Simulation summary

Within DFT (LDA), trigonal Al1 Ga2 N3 in No. 156 is found to have an a-axis length of 3.129 Å, a unit-cell parameter c of 7.661 Å, a theoretical density of 5.328 g/cm^3, a mean nearest-neighbour distance of 1.904 Å, a minimum distance from Al to its nearest neighbors of 1.878 Å and a maximum distance from Al to its first-shell neighbors of 1.901 Å.

InAl2Sb3 in P3m1 was studied in DFT-PBEsol, where its CBM effective mass equals 0.05 m_0.

trigonal S2 Se1 Te1 Zn4 in No. 156 was studied in PET-OMat-S (machine-learned potential), where its bulk modulus B equals 56 GPa.

Within MACE-MPA-0 (machine-learned potential), cubic Pb1 Sn1 in No. 221 is found to have an energy difference ΔE with respect to the I-4m2 phase of -37.21 meV per atom.

orthorhombic Ag3 Co1 in No. 47 was studied in EAM (force field), where its mean atomic volume equals 15.6 Å3/atom.

Within r2SCAN+rVV10+SOC, trigonal Te in No. 152 (remark: without LO-TO splitting) is found to have a maximum zone-center phonon frequency (no LO-TO splitting) of 134 1/cm. In experiments on it, the highest zone-centre phonon is 141 cm⁻¹ (Raman at room temperature).

Within GW (G0W0@LDA), trigonal Ge1 Si3 in No. 156 (at 0.5 GPa) is found to have a computed Eg^dir of 1.158 eV.

In2GaAlN4 in P3m1 (P3m1 order with 30% unlike pairs) was studied in GFN1-xTB (tight binding), where its mean atomic volume equals 14.9 Å3/atom.

GaAlN2O8 in C2 was studied in mBJ, where its CBM effective mass equals 0.80 m_0.

niccolite (NiAs) (-1% biaxial strain parallel to (0001)) was studied in MACE-MPA-0 (machine-learned potential) (remark: without LO-TO splitting), where its maximum zone-center phonon frequency (no LO-TO splitting) equals 271 1/cm.

A freestanding sheet of Hf1 Se4 Zr1 (uniaxial strain of +1% parallel to the shortest primitive vector) was studied in DFT-HSE06, where its computed VBM–CBM gap equals 1.00 eV.

LuH2Cl in P6/mmm (on the lattice of YH2Cl) was studied in DFT-PBEsol, where its lowest zone-center optical phonon frequency (negative if imaginary) equals 46.27 1/cm.

Within r2SCAN+rVV10, trigonal B4 N3 P1 in No. 156 (remark: doubtful: the cell may not be fully relaxed) is found to have a mean atomic volume of 11.4 Å3/atom.

Within vdW-DF2, ZrMoS4 in P-6m2 (+3% biaxial strain in the (0001) plane) (remark: doubtful) is found to have a density of states N(E) averaged over approximately EF ± 0.2 eV of 0.164 states/eV per atom.

Within rev-vdW-DF2, monoclinic Ge7 S2 Se6 Sn1 in No. 6 (-0.8% biaxial strain parallel to (001)) is found to have a CBM effective mass of 0.24 m_0.

Within DFT-PBEsol, hexagonal Sc1 Ta1 Ti6 in No. 187 is found to have an E_form of 0.06 eV/atom.

Within PW91, rock-salt ZrN is found to have a mean atomic volume of 12.2 Å3/atom. In experiments on it, the volume is 11.99 Å³/atom (diffraction).

Within DFT-PBEsol, monoclinic Cd1 O6 Zn5 in No. 8 (+0.8% [001] uniaxial strain) is found to have a mean atomic volume of 12.5 Å3/atom.

Within DFT (LDA), ReO3-type WO3 ((110) biaxial strain, ε∥ = +1.6%, ε⊥ = 0) (remark: without LO-TO splitting) is found to have a maximum zone-center phonon frequency (no LO-TO splitting) of 550 1/cm.

TlSbTi2O6 in Amm2 was studied in mBJ, where its CBM effective mass equals 1.64 m_0.

Within DFT-PBEsol, delafossite CuTaN2 is found to have a mean atomic volume of 12.3 Å3/atom. Experiment gives it a volume of 12.38 Å³/atom (293 K, diffraction).

Within r2SCAN+D3(BJ), monoclinic Ge1 S2 Sn1 Te2 in No. 6 (at 3 GPa) (remark: doubtful: it relaxed to a cell whose proportions differ from the given one's by over 8%) is found to have a density of states N(E) averaged over approximately EF ± 0.2 eV of 0.428 states/eV per atom.

Within DFT-PBE, monoclinic Al1 O7 V1 Y2 in No. 8 (remark: doubtful) is found to have a CBM effective mass of 3.70 m_0.

Within DFT-PBE, monoclinic As6 Ga1 In5 in No. 8 (+2.4% biaxial strain parallel to (001)) is found to have an energy relative to the unstrained structure of 10.32 meV per atom and a mean biaxial stress (tension positive) of 2.350 GPa.

Within LDA (VWN), cubic Fe1 La1 O3 in No. 221 is found to have a density of states N(E) averaged over approximately EF ± 0.2 eV of 0.496 states/eV per atom, a near-EF spin polarization of -64.65 % and a maximum site-projected spin moment of 2.301 Bohr magnetons. Experiment gives Fe1 La1 O3 (orthorhombic perovskite, Pnma) an ordered moment of 4.4 μB (for Fe, neutron diffraction).

rhombohedral C5 Si3 Sn2 in No. 160 was studied in MACE-MPA-0 (machine-learned potential), where its elastic stiffness coefficient c44 equals 39.69 GPa, its Voigt-Reuss-Hill Poisson ratio ν_VRH equals 0.260, its longitudinal sound velocity vl (polycrystalline) equals 6.122 km/s, its shear sound speed (polycrystalline) equals 3.485 km/s and its ΘD (elastic) equals 484.5 K.

cubic Cs1 Li1 O6 Ta2 in No. 225 was studied in DFT-r2SCAN, where its computed Eg^dir equals 2.563 eV.

Within DFT-PBEsol, cubic Ga4 N3 P1 in No. 215 is found to have an E_form of -0.29 eV/atom.

Within DFT-PBE, lonsdaleite Ge (remark: without LO-TO splitting) is found to have a maximum zone-center phonon frequency (no LO-TO splitting) of 276 1/cm. Experiment gives it a highest zone-centre phonon of 299 cm⁻¹ (4-layer polytype, powder, Raman).

BeFeNi2 in P4/mmm was studied in optB88-vdW, where its density of states N(E) averaged over approximately EF ± 0.2 eV equals 0.525 states/eV per atom, its near-EF spin polarization equals -24.37 % and its maximum site-projected spin moment equals 2.614 Bohr magnetons.

Within PBE+D3(BJ), trigonal S2 Se2 Sn1 Ti1 in No. 156 (using the SnNbS2Se2 cell parameters) is found to have a mean nearest-neighbour distance of 2.567 Å and an average nearest-neighbor distance at the 6-coordinate Ti site of 2.531 Å.

filled skutterudite LaFe4Sb12 (+0.75% biaxial strain parallel to (111)) was studied in DFT-PBEsol, where its net magnetic moment μ equals 0.05 Bohr magnetons per atom.